Computed values

When Al₂O₃ in R3̄ is calculated with r2SCAN meta-GGA, the volume is 8.9 Å³ per atom. As measured, Al2O3 (R-3c) has a volume of 8.48 Å³/atom (diffraction).
When SrBaNI in P63mc is calculated with GGA-PBEsol, the shear modulus (Hill average) is 22.05 GPa, the Young's modulus (Hill average) is 56.52 GPa, the elastic constant C11 is 70.76 GPa, the elastic constant C12 is 30.81 GPa and the elastic constant C13 is 25.44 GPa.
We ran r2SCAN meta-GGA on Rh₃AgGa₂ in P2/m and found that its formation energy is -0.41 eV per atom.
When Li₂CdGeSe₂S₂ in P1 is calculated with rev-vdW-DF2 (remark: doubtful), the hole mass (harmonic mean over directions) is 0.603 m_e.
When Ni₇Hg in Fm3̄m is calculated with r2SCAN meta-GGA, the formation energy is 0.18 eV per atom.
When Ti2O3 in Immm is calculated with HSE06 hybrid DFT, the volume is 10.4 Å³ per atom. In experiments on Ti2O3 (R-3c), the volume is 10.44 Å³/atom (diffraction).
When ZrWGeS₆ in P3m1 is calculated with DFT-LDA, the formation energy is -0.89 eV per atom.
When Hg2Zn5S5Te2 in R3m is calculated with r²SCANh+SOC, the theoretical band gap is 0.42 eV.